r2SCAN+D3(BJ) run on ScY2AlO6 (P-6m2), (11-20) surface, 3.5 Å film finished: calculated smallest direct gap = 4.154 eV
DFT (PBEsol) run on AlVC2 (R3m, No. 160) finished: θD from the mean sound velocity = 617.2 K
MACE-MPA-0 (machine-learned potential) run on CdAl2S4 (I41/amd, No. 141), point defect In_Cd, on 1 of 4 sublattice sites finished: ΔE_sub = 0.43 eV
PBE+D3(BJ) run on Ta2WMoS8 (Pmm2, No. 25), point defect Cl_S (next to 1 Mo and 2 Ta), 12.5% Cl doping finished: electronic density of states near the Fermi level (within about 0.4 eV) = 0.234 states/eV per atom
HSE06 hybrid DFT run on SnPb3TeSe3 (Pm, No. 6) finished: calculated band gap = 0.56 eV
DFT (PBE) run on LaIrNiAs2 (P4/nmm, No. 129) finished: lowest optical phonon frequency at Γ (imaginary shown as negative) = 33.14 cm-1
r2SCAN meta-GGA run on BeO (P42/mnm), (110) surface, 8.2 Å film (remark: doubtful: the cell's symmetry or starting geometry may have kept it from a lower structure) finished: E_surf = 3.88 J m⁻²
revPBE+D3(BJ) run on hcp La finished: calculated band gap = 0.00 eV [observed: La (Fm-3m): band gap 0 eV (a metal, no gap)]
r2SCAN+D3(BJ) run on umangite (Cu3Se2), (1 0 0) slab, 6.2 Å thick layer finished: calculated band gap = 0.00 eV
DFT (PBE) run on MoWSe4 (C2/m, No. 12), 2D sheet, 1 ML finished: electron affinity χ = 3.67 eV
DFT-LDA run on lonsdaleite (C) (P63/mmc), (0001) surface, 10.4 Å film, hydrogen-capped finished: VBM depth below vacuum = 3.45 eV
MACE-MPA-0 (machine-learned potential) run on In2Ga3AlAs5P (Cm, No. 8) finished: Hill shear modulus = 28.65 GPa, Hill Young's modulus EH = 74.36 GPa, largest normal-mode wavenumber at the simulation cell's Brillouin-zone center = 339.5 cm-1, alloy formation enthalpy from the Cm parent compounds In2Ga3AlP6 and In2Ga3AlAs6 = 6.684 meV atom⁻¹, νH = 0.298, Vickers hardness (empirical model) = 4.326 GPa